First-principles data

- hexagonal TlSc2P3 [P-6m2], at p = 5 GPa: r²SCAN average volume per atom 20 Å^3/atom
- AlBN2 [Pmm2]: r2SCAN+rVV10 average volume per atom 11 Å^3/atom
- Fe2Pt3PdNi2 [Pmm2], -1.6% uniaxial strain along [001]: MACE-MPA-0 (machine-learned potential) average volume per atom 14 Å^3/atom
- rhombohedral ordered GeSb2Se1.5Te2.5 [R3m]: optB88-vdW average volume per atom 30 Å^3/atom
- 8H-zinc monosulfide, ε_[0001] = -1%, uniaxial: PBE average volume per atom 20 Å^3/atom [experimental value: unstrained ZnS (8-layer polytype, P63mc): volume 19.71 Å³/atom (diffraction)]
- trigonal Mn3CdSe4 [P-3m1], at p = 1.5 GPa: PET-OMat-S (machine-learned potential) average volume per atom 20 Å^3/atom
- L12 Ni3Fe [Pm-3m], -1% biaxial strain in the (001) plane: rev-vdW-DF2 average volume per atom 11 Å^3/atom [experimental value: unstrained Ni3Fe (Pm-3m): volume 11.14 Å³/atom (diffraction)]
- orthorhombic TiSi3O8 [Cmmm], ε_biax = -0.8% in the (100) plane: PBEsol average volume per atom 8 Å^3/atom